Simulation summary

Calculations on In2Zn2N3F (space group P-4m2, #115) with r²SCAN+rVV10 yield a net spin moment of 0.00 μB/atom.
With an independent-particle absorption spectrum (r²SCAN, shifted to HSE06's gap), we obtain for RbSbO2 (space group C2/c, #15) a birefringence Δn at 589 nm of 0.179, a refractive index at a wavelength of 589 nm of 1.93 and a calculated absorption onset relative to the band gap of 0.24 eV.
With r²SCAN with the coupling to phonons, we obtain for PdAg2 (space group I4/mmm) a linear specific heat coefficient at the r2SCAN level of 2.78 mJ/(mol K²).
With r2SCAN meta-GGA, we obtain for Au2O3 (space group Fdd2) a static εr of 9.1.
Calculations on TiNaCsO3 (space group Cmcm, #63) with DD-r²SCANH with spin-orbit coupling yield a calculated energy gap of 6.61 eV.
Calculations on MgPdAl (space group Pnma) with r2SCAN meta-GGA yield a hyperbolic bandwidth of 0.00 eV, a chroma C* of 17, a L* of 87, a CIE a* of -5, a b* value of 17 and a minimum plasma frequency over polarization directions of 5.03 eV.
Calculations on BaTeCl6 (space group R-3, #148) with r²SCAN+rVV10 yield a frequency of the highest optical mode at q = 0 neglecting LO–TO splitting of 290 1/cm, a Raman shift of the strongest line from 120 to 400 cm⁻¹ of 150 1/cm, a differential Raman cross-section per unit volume of the most intense peak between 120 and 400 cm⁻¹ of 669.0 10⁻⁹ per cm and steradian, a differential Raman cross-section per unit volume summed over all non-LO lines between 120 and 400 cm⁻¹ of 1893.8 10⁻⁹ per cm and steradian and a Raman area ratio A_peak/A_total (strongest peak within 120–400 cm⁻¹ over full spectrum) of 33 %.
With HSE06 hybrid DFT, we obtain for ZnKP (space group P6_3/mmc, #194) a calculated smallest direct band-gap energy Eg,dir of 1.76 eV.
With r2SCAN meta-GGA, we obtain for BaGaGe (space group P-6m2) a mass per unit volume of 5.59 g/cm3, a formation energy with respect to competing phases of 9 meV/atom, a cohesive energy Ec of 3.56 eV/atom and a total DOS at the Fermi energy of 0.42 per eV per atom.
With r²SCAN+rVV10, we obtain for SiPO5H (space group C2/c, #15) a mass per unit volume of 3.22 g/cm3, a formation energy with respect to competing phases of 9 meV/atom and a cohesive energy Ec of 5.49 eV/atom.
Experimentally, RbGeI3 (Pm-3m) has a volume of 43.07 Å³/atom (diffraction). Calculations on rubidium germanium iodide (space group R3c, #161) with r2SCAN meta-GGA yield a cell volume per atom of 44.4 Å³ per atom.
With r2SCAN meta-GGA, we obtain for Nb2MgO4 (space group Pnnm, #58) (temperature: 300) a lattice contribution to the thermal conductivity at 300 K, maximized over direction (Boltzmann equation, r2SCAN functional) of 44.68 W/m-K, a smallest principal value of the lattice thermal conductivity tensor at 300 K calculated with the r²SCAN functional of 10.13 W/m-K, a r2SCAN anisotropy ratio (max/min) of the lattice thermal conductivity κL at 300 K of 4.4, a direction-averaged phonon thermal conductivity of the isotopically pure crystal at 300 K from the Boltzmann transport equation with r2SCAN of 29.96 W/m-K, a mean fractional phonon linewidth ⟨Γ/ω⟩ at T = 300 K from r²SCAN of 0.6 % and a r2SCAN BTE coherent share of κ_lat at 300 K of 1 %.
With a learned potential, harmonic, on a structure that the potential relaxed and DFT didn't, we obtain for RuSr3C4N4 (space group P1, #1) a wavenumber of the lowest-lying q = 0 optical phonon computed with an ML potential (negative for an unstable mode) of 65 1/cm, a MLIP highest zone-center phonon frequency without the non-analytical correction of 1939 1/cm, a lowest phonon frequency at cell-doubling wavevectors from a machine-learning potential (negative if imaginary) of 23 1/cm, a frequency of the most unstable phonon mode with a machine-learned interatomic potential (negative, or 0 if all modes are stable) of 0 1/cm, a MLIP maximum phonon frequency of 1962 1/cm and a MLIP-predicted mean phonon wavenumber of 448 1/cm.
With PBEsol, quasi-harmonic to first order, we obtain for B2 CdTb a linear thermal expansivity α averaged from 300 K to 1000 K using the PBEsol functional of 11.4 ppm/K, an average linear thermal expansion coefficient at 300 K (PBEsol) of 11.4 ppm/K, a GGA-PBEsol mean Grüneisen coefficient at 300 K of 1.28 and a PBEsol temperature derivative of pressure at constant volume at 300 K of 2.14 MPa/K.
Calculations on indium vanadate (space group I4_1/amd, #141) with HSE06 hybrid DFT yield a calculated energy gap of 4.16 eV.
Experiment gives MgH2 (rutile, P42/mnm) a formation enthalpy of -75.3 kJ/mol. Calculations on MgH2 (space group P-3m1) with r2SCAN meta-GGA yield a ΔHf of -0.19 eV/atom.
Calculations on Zr2BrCl (space group R3m, #160) (temperature: 300) with scattering in proportion to the density of states in r²SCAN with spin-orbit coupling yield a thermoelectric power of the undoped compound at 300 K, with relaxation time inversely proportional to the density of states of 90 uV/K.
Calculations on ZrLiCsTe3 (space group Cmcm, #63) with HSE06 hybrid DFT yield a calculated smallest direct band-gap energy Eg,dir of 0.87 eV.
Calculations on Sn2CrTlSe6 (space group C2/m, #12) with r²SCANh yield an electronic band gap (r2SCANh hybrid meta-GGA) of 1.02 eV and a difference between the direct and fundamental band gaps (r2SCANh) of 0.16 eV.
With r2SCAN meta-GGA, we obtain for Hf4BSe3 (space group R3m) a mass per unit volume of 11.02 g/cm3, a formation energy with respect to competing phases of 36 meV/atom, a cohesive energy Ec of 6.13 eV/atom and a total DOS at the Fermi energy of 0.38 per eV per atom.
Calculations on defect chalcopyrite CdAl2Te4 (space group I-4) with r²SCAN+rVV10 yield a static εr of 9.6.
Calculations on Sn4NiLu (space group Cmcm, #63) with r²SCAN, for the best-conducting or the mean polarisation yield an energy of the first plasmon for the polarisation of highest conductivity or averaged over polarisations of 14.53 eV.
Calculations on AlYSiTe (space group P3m1, #156) with r2SCAN meta-GGA yield a mass per unit volume of 4.31 g/cm3, a formation energy with respect to competing phases of 98 meV/atom and a cohesive energy Ec of 4.44 eV/atom.
Calculations on Na2MgF4 (space group Pbam) with r2SCAN meta-GGA yield an optical permittivity ε_opt of 1.85, a lowest optical phonon frequency ω_opt(Γ) of 97 1/cm, a maximum phonon frequency ω_max at Γ (with NAC) of 577 1/cm, a total bandwidth of hyperbolic dispersion of 319 1/cm and a lowest polar phonon frequency of 97 1/cm.